TPSS gives Li2SnN2 in P-3m1 (+1.5% uniaxial strain along [0001], other dimensions held) a calculated minimum direct band gap of 2.030 eV.
HSE06@PBE predicts that PbGeO2 in Cmc2_1, #36 (in the SnGeO2 lattice) has a calculated minimum direct band gap of 2.580 eV.
SCAN predicts that InB5N6 in P-62m, #189 (under 6 GPa pressure) has a calculated minimum direct band gap of 2.229 eV.
LDA (VWN) predicts that ZnMgCl4 in P2/m, #10 has a calculated minimum direct band gap of 3.973 eV.
r²SCAN gives AlB5P6 in Cm, #8 (+1.6% [100] uniaxial strain, lateral dimensions fixed) a calculated minimum direct band gap of 1.764 eV.
r²SCAN predicts that Na3AsS4 in I-43m, #217 has a calculated minimum direct band gap of 1.963 eV.
Measurements on InTe (P63/mmc) find a band gap of 1.8 eV (film, 2 layers, scanning tunnelling spectroscopy). PBE0 predicts that InTe in P6_3/mmc, #194 (+1.5% [11-20] uniaxial strain, lateral dimensions fixed) has a calculated minimum direct band gap of 1.388 eV.
When unstrained Cu2O (cuprite, Pn-3m) is measured, the band gap is 2.1 eV. revPBE+D3 gives Cu2O in Pn-3m (+1.2% biaxial strain in the (111) plane) a calculated minimum direct band gap of 0.425 eV.